According to DFT (PBEsol), Cd5HgO6 [#12] (+1.6% biaxial strain in the (001) plane, other dimensions held) has a reflectivity at 589 nm of 24.36 %, a n at 589 nm of 2.755, a k (589 nm) of 0.686, a n at 193 nm of 1.685 and a k (193 nm) of 1.258.

At the DFT (PBEsol) level, V3SnO8 [P2] shows an E_form of -2.25 eV atom⁻¹.

According to hybrid DFT (HSE06), Ba2ZnS3 [#62] (+1.6% biaxial strain in the (001) plane, other dimensions held) has a calculated direct band gap of 2.953 eV, a direction-averaged hole mass mh (harmonic mean) of 0.780 m_e, a strain energy of 4.211 meV/atom and an average in-plane stress (tensile positive) of 1.530 GPa. Measurements on unstrained Ba2ZnS3 (Pnma) find a band gap of 3.18 eV (powder, optical absorption spectrum).

According to DFT (r2SCAN), 2H-Si (+1.5% shear strain between [0001] and [1-100]) has a calculated E_gap of 0.60 eV. As measured, unstrained Si (4-layer polytype, P63/mmc) has a band gap of 1.2 eV (optical transmission).

According to SevenNet-l3i5 (machine-learned potential), Rb2CdPb [#63] (remark: without LO-TO splitting) has an ω_max(Γ) of 135 1/cm.

At the DFT (PBEsol) level, Nb [#227] shows a compression modulus of 183 GPa. In experiments on Nb (bcc, Im-3m), the bulk modulus is 170.3 GPa (polycrystal, 298 K).

According to SevenNet-l3i5 (machine-learned potential), Al2Sn2O7 [C2/c] has a compression modulus of 104 GPa.

At the hybrid DFT (HSE06) level, MoO2 [Pa-3] (+2.4% shear strain between [001] and [110]) shows a calculated E_gap of 0.00 eV.

According to PET-MAD-S 1.6+D3(BJ) (machine-learned potential), AlB3N2As2 [Pmm2] has an E_form of 0.06 eV atom⁻¹.

At the DFT (PBEsol) level, BaSrRu2O6 [#44] (+1.5% uniaxial strain along [001]) shows a net magnetic moment μ of 0.34 Bohr magnetons per atom.

At the PET-OMat-S (machine-learned potential) level, Mg3Be2Se4Te [#160] shows a c44 of 15.99 GPa, a Voigt-Reuss-Hill Poisson ratio ν_VRH of 0.316, a polycrystalline P-wave velocity of 4.545 km s⁻¹, a polycrystalline transverse sound velocity of 2.357 km s⁻¹ and a Debye temperature derived from elastic moduli of 271.6 K.

According to hybrid DFT (HSE06), Sr2NaO2I [#166] has a calculated E_gap of 2.38 eV.